Computed values

* TaCl₄ (tantalum(IV) chloride) (C2/m): PET-MAD (a learned potential that was trained on r2SCAN), at its own relaxed structure and not DFT's volume per atom 26.0 A^3/atom [measured: volume 24.57 Å³/atom (diffraction)]